Task: estimate the HSE06 result for Ba₂CuInO₃S [P4/nmm] ([110]–[001] shear strain: +1.5%) (remark: doubtful: the cells may differ in a second way, such as a distortion that only some of them made, so their differences needn't come from the stated change).
Answer: calculated band gap E_g 1.7 eV

Task: estimate the WC result for Y₃PdNiCuSi₃ [P6̄].
Answer: calculated band gap E_g 0.0 eV

Q: What does HSE06+D3 give for bromoform (CHBr₃) [P6₃] (8 GPa)?
A: The calculated band gap E_g is 4.4 eV.

Q: What does r2SCAN give for Ga₂Al₄P₃As₃ [Pm]?
A: The calculated band gap E_g is 1.6 eV.

Q: What does GLLB-SC give for Al₇P₆Sb [Cm] (+1.5% strain along [010], no Poisson relaxation)?
A: The calculated band gap E_g is 1.5 eV.

Task: estimate the DSH result for BaSrGe₄O₆ [Amm2].
Answer: calculated band gap E_g 2.5 eV

Q: What does PBEsol give for ReW₃Se₇Te [P3m1]?
A: The calculated band gap E_g is 0.0 eV.

Task: estimate the HSE06 result for Ge₂ZnO₃ [P2₁/m] (same cell size and shape as Sn₂ZnO₃).
Answer: calculated band gap E_g 2.4 eV

Task: estimate the HSE06 result for PbHgZnTe₃ [I4mm] (2 GPa).
Answer: calculated band gap E_g 0.0 eV

Task: estimate the TM result for Rh₃Pt₂ [R3̄m].
Answer: calculated band gap E_g 0.0 eV

Q: What does HSE06 give for NaCl₃ [R3̄m] (+1% strain along [11̄00], no Poisson relaxation)?
A: The calculated band gap E_g is 3.7 eV.

Q: What does DD-RSH-CAM give for VPO₅ [P4/nmm]?
A: The calculated band gap E_g is 4.8 eV.

Q: What does PBEsol give for Ti₂Pt₃ [Cmcm] (+1.6% [001] uniaxial strain)?
A: The calculated band gap E_g is 0.0 eV.

Q: What does r2SCAN give for La₆CuAuAl₆Si₄ [P6̄2m] (+4.5% biaxial (0001) strain at constant perpendicular cell length)?
A: The calculated band gap E_g is 0.0 eV.

Task: estimate the GW (G0W0@HSE06) result for Pb4CaTe5 [R-3m].
Answer: calculated band gap E_g 1.4 eV

Q: What does DD-PBE0 give for RbScS₂ [P6₃/mmc]?
A: The calculated band gap E_g is 3.2 eV.

Task: estimate the BEEF-vdW result for AgAuBi₈ [C222].
Answer: calculated band gap E_g 0.0 eV

Measurements on Ba2GdSbO6 (Fm-3m) find a band gap of 4.46 eV (UV-Vis reflectance).
Task: estimate the r²SCAN0 result for Ba₂GdSbO₆ [Fm3̄m].
Answer: calculated band gap E_g 6.8 eV

Task: estimate the mBJ result for Cd₄HfSiO₈ [P2/m].
Answer: calculated band gap E_g 3.0 eV

Task: estimate the PBEsol+SOC result for CdMnOS [P4/nmm] (remark: not the ground state).
Answer: calculated band gap E_g 0.0 eV

Task: estimate the HSE06 result for Mo₂Br₇Cl [Cm].
Answer: calculated band gap E_g 0.4 eV

Task: estimate the HSE06 result for ScPd₆Te [P4/mmm].
Answer: calculated band gap E_g 0.0 eV

Q: What does PBEsol+D3(BJ) give for CdHg₃MgSe₅ [R3m] (1.5 GPa)?
A: The calculated band gap E_g is 0.0 eV.

Q: What does HSE06+D3 give for C₈H₆O₂ [P2₁/c]?
A: The calculated band gap E_g is 3.8 eV.

Q: What does PBEsol give for Mg3ScTe4 [Cmmm]?
A: The calculated band gap E_g is 0.0 eV.

Q: What does ωB97X give for AgAuAl2O4 [P-6m2]?
A: The calculated band gap E_g is 6.3 eV.

Q: What does TASK give for CuScTe₂ [Pm] (same cell size and shape as CuAlTe₂)?
A: The calculated band gap E_g is 1.5 eV.

Task: estimate the HSE06 result for MgSc₂GeO₆ [R3] (same cell size and shape as MgSc₂HfO₆).
Answer: calculated band gap E_g 5.5 eV

Q: What does PBEsol+DMFT give for Fe₅PtCoNi₃ [P4mm]?
A: The calculated band gap E_g is 0.0 eV.

Task: estimate the HSE06 result for Ba₂ZnSeO₆ [Fm3̄m] (+2.4% [001] uniaxial strain).
Answer: calculated band gap E_g 1.4 eV

Q: What does rVV10 give for C₂ZnN₂Se₂ [P2₁/c]?
A: The calculated band gap E_g is 2.5 eV.

Q: What does r²SCAN0 give for SrRuTeO₆ [P312]?
A: The calculated band gap E_g is 3.1 eV.